First-principles data

Within PBEsol, orthorhombic RuSrO3 [Imma, No. 74] (biaxial ε∥ = +1%, (010) plane) is found to have a magnetic moment of 0.36 μB/atom. When unstrained RuSrO3 (Pnma) is measured, the saturation moment per atom is 0.32 μB.
tetragonal SnBa4 [I4/m, No. 87] was studied in TM, where its theoretical E_gap equals 0.00 eV.
monoclinic Ni4CaSr3O8 [Pm, No. 6] was studied in r²SCAN, where its density equals 5.521 g/cm^3, its mean nearest-neighbor separation equals 2.134 Å, its lattice parameter along the a axis equals 5.600 Å, its cell parameter along the b axis equals 3.307 Å, its unit-cell parameter c equals 10.81 Å and its lattice angle β of the conventional cell equals 90.15 °.
Within PBEsol, Cs2YScTe4 [P-3m1] is found to have a formation energy per atom of -1.32 eV atom⁻¹.
Within r²SCAN, Cd3Zn2Se2Te3 [R3m] is found to have an effective mass of electrons of 0.10 mₑ.
triclinic PdTe2Br6 [P-1, No. 2] was studied in HSE06+D3 (remark: doubtful: it relaxed to a cell whose proportions differ from the given one's by over 8%), where its bulk modulus K equals 7 GPa.
orthorhombic CdCu2GeSe2Te2 [Fmm2, No. 42] (uniaxial [100] strain of -2.4%) was studied in r²SCAN, where its cell volume per atom equals 25.6 Å^3/atom.
Within HSE06, monoclinic Cd5Mg2STe6 [Cm, No. 8] is found to have a cell volume per atom of 33.2 Å^3/atom.
Within HSE06, orthorhombic Al5As3Se3 [Pmm2, No. 25] (at p = 0.5 GPa) is found to have a maximum distance from As to its first-shell neighbors of 2.460 Å and a change in cell volume of -0.956 %.
tetragonal SnSc5Te4 [I4/m, No. 87] was studied in WC, where its theoretical E_gap equals 0.00 eV.
Within rVV10, cubic Xe [Fm-3m, No. 225] (at p = 4.5 GPa) is found to have a cell volume per atom of 40.6 Å^3/atom.
Within HSE06, tetragonal Ga4In3PtSr2 [P-4m2, No. 115] is found to have a formation energy per atom of -0.47 eV atom⁻¹.
tetragonal CuSrO2 was studied in mBEEF, where its DOS within ~0.2 eV of EF equals 0.179 states/eV per atom and its average band velocity magnitude at EF equals 6.785 10⁵ m/s.
Within OFR2, hexagonal Co3Mn [P-6m2, No. 187] (remark: doubtful) is found to have a DOS within ~0.2 eV of EF of 1.199 states/eV per atom, an average band velocity magnitude at EF of 2.891 10⁵ m/s, a spin polarization near EF of -2.93 % and a largest local magnetic moment (spin contribution) of 1.605 μB. Measurements on Co0.75Mn0.25 (alloy, Fm-3m) find an ordered moment of 0.6 μB (for Co, average moment).
KNiRhCl6 [P-31m] was studied in r²SCAN, where its largest local magnetic moment (spin contribution) equals 1.479 μB.
Within HSE06+D3(BJ), triclinic PtS2Cl6 [P-1, No. 2] (at p = 2 GPa) is found to have a theoretical E_gap of 3.04 eV.
Within PBEsol, tetragonal Cu12MoCr2 [I4/m, No. 87] is found to have a cell volume per atom of 12.0 Å^3/atom.
monoclinic Tl2CaI4 [C2/m, No. 12] was studied in PBEsol, where its lattice parameter along the a axis equals 15.12 Å, its cell parameter along the b axis equals 4.479 Å, its unit-cell parameter c equals 9.675 Å, its density equals 5.699 g/cm^3, its mean nearest-neighbor separation equals 3.184 Å and its lattice angle β of the conventional cell equals 121.7 °.
Within HISS, orthorhombic CuIrN4 [Cmmm, No. 65] (remark: without LO-TO splitting) is found to have a highest Γ-point phonon frequency of 850 1/cm.
rhombohedral Be3Zn4Se3Te4 [R3m, No. 160] was studied in r²SCAN, where its directional harmonic mean hole mass ⟨1/mh*⟩⁻¹ equals 0.347 mₑ.
trigonal Ca2TeF2 [P-3m1, No. 164] was studied in PBEsol, where its effective mass of electrons equals 0.53 mₑ.
orthorhombic CrCsS2 [Immm, No. 71] (spins antiparallel between neighbouring (001) planes) was studied in PBEsol, where its cell volume per atom equals 27.2 Å^3/atom.
Within HSE06, alpha-cristobalite GeO2 [P41212] (+2.4% shear strain between [100] and [001]) is found to have a theoretical E_gap of 5.54 eV. Experimentally, unstrained GeO2 (amorphous) has an optical gap of 5.63 eV.
orthorhombic Co5MoCr2 [Cmmm, No. 65] was studied in r²SCAN, where its bulk modulus K equals 282 GPa.
TiFe3In2 [P4/mmm] was studied in r2SCAN-L (remark: doubtful), where its DOS within ~0.2 eV of EF equals 0.963 states/eV per atom, its spin polarization near EF equals -53.71 % and its largest local magnetic moment (spin contribution) equals 2.497 μB.
Within LDA, rhombohedral TaS2 [R-3m, No. 166] (at p = 6 GPa) is found to have a DOS within ~0.2 eV of EF of 0.439 states/eV per atom and an average band velocity magnitude at EF of 5.945 10⁵ m/s.
Within PBEsol, orthorhombic CoCaF5 [Immm, No. 71] (remark: doubtful: it relaxed to a cell whose proportions differ from the given one's by over 8%) is found to have a cell volume per atom of 14.5 Å^3/atom.
Within SOGGA, Ti3InN [Pm-3m] (+1% biaxial strain in the (001) plane) is found to have a cell volume per atom of 14.3 Å^3/atom.
tetragonal CdAs2 [I4122, No. 98] (ε_biax = +2% in the (110) plane, all other strains zero) was studied in SevenNet-l3i5+D3(BJ) (machine-learned potential), where its E(ε) − E(0) equals 5.850 meV per atom and its mean in-plane normal stress in the tension-positive convention equals 1.764 GPa.
Within GAM, Ga2AlAs2Bi [P3m1] is found to have a cell volume per atom of 28.2 Å^3/atom.
orthorhombic Al2CuIr [Cmme, No. 67] (uniaxial [010] strain of -1.6%) was studied in r2SCAN+D3(BJ), where its DOS within ~0.2 eV of EF equals 0.077 states/eV per atom, its E(ε) − E(0) equals 3.422 meV per atom and its uniaxial stress (tension positive) equals -5.274 GPa.
Within r²SCAN, tetragonal PtNiRu2Si2 [P4/mmm, No. 123] is found to have a cell volume per atom of 12.7 Å^3/atom.